DFT results

Within DFT-PBEsol, Mn5MoC3 (Cm, monoclinic) is found to have a largest atomic moment of 1.53 μB, a magnetisation of 1.00 T, a size of the spin polarisation at Fermi level of 22 % and a lead of parallel spins over the best other order of 25 meV per magnetic atom. cristobalite-type BPO4 was studied in r2SCAN+rVV10, where its bulk modulus equals 67 GPa. Experimentally, it has a bulk modulus of 56 GPa (powder, high-pressure X-ray diffraction). Mg3O5Se (R-3m, rhombohedral) was studied in r2SCAN+rVV10, where its formation energy equals -2.02 eV/atom. Within r2SCAN+rVV10, IrBiO3 (Pnma, orthorhombic) is found to have a density of 12.25 g/cm³, an energy above competing phases of 154 meV/atom and a cohesive energy of 4.71 eV/atom. Within DFT-HSE06, TiGeF8 (R-3, rhombohedral) is found to have a calculated band gap of 6.14 eV. InMnBO5 (C2/c, monoclinic) was studied in r2SCAN+U, where its volume equals 9.4 Å³/atom. Within DFT-r2SCAN, cubic VPbO3 (Pm-3m, cubic) is found to have a density of 8.74 g/cm³, an energy above competing phases of 70 meV/atom, a cohesive energy of 5.29 eV/atom and a states at Fermi level of 0.30 per eV per atom. Within DFT-r2SCAN, Mo7Si3 (P2/m, monoclinic) (non-spin-polarized) is found to have a volume of 14.6 Å³/atom. Within r2SCAN+rVV10, C3Sb4 (P-3m1, trigonal) is found to have a density of 5.45 g/cm³, an energy above competing phases of 29 meV/atom, a cohesive energy of 4.87 eV/atom and a states at Fermi level of 0.07 per eV per atom. Within r2SCAN+U, VNiF4 (Cmmm, orthorhombic) is found to have a magnetic moment of 0.17 μB/atom. Within DFT-r2SCAN, FeCoLi3S4 (Cm, monoclinic) is found to have a volume of 18.2 Å³/atom. Fe3CuO6 (Ia-3, cubic) was studied in r2SCAN+U, where its volume equals 10.3 Å³/atom.